First-principles data

Within r2SCAN, Ti2AuC MAX phase is found to have a crystallographic density Dx of 9.14 g/cm³, a cohesive energy (E_coh) of 5.83 eV/atom and a density of states at the Fermi energy of 0.83 per eV per atom.
Within r2SCAN, monoclinic Li5CoO4 (space group C2, #5) is found to have a V/N of 9.3 Å³ per atom.
Within HSE06, orthorhombic RbDyZnTe3 (space group Cmcm, #63) (remark: 4f levels left out) is found to have a calculated band gap of 2.10 eV.
Within HSE06, orthorhombic K2PdClF3 (space group Amm2, #38) is found to have a calculated band gap of 3.30 eV.
struvite-type RbMgPO4·6H2O was studied in r²SCAN+rVV10, where its ΔEf equals -1.56 eV/atom.
triclinic Ag2PdCl5 (space group P-1, #2) was studied in DD-r²SCANH with spin-orbit coupling, where its minimum direct energy gap less the fundamental gap with the dielectric-dependent hybrid DD-r²SCANH equals 0.02 eV.
Experiment gives AgBi3S5 (C2/m) a band gap of 0.6 eV (polycrystal, 295 K, diffuse reflectance absorption edge). pavonite (AgBi3S5) was studied in PBEsol, where its calculated band gap equals 0.35 eV.
Within r²SCAN+rVV10, orthorhombic Na3Tl2Bi3 (space group Cmcm, #63) is found to have a V/N of 30.9 Å³ per atom.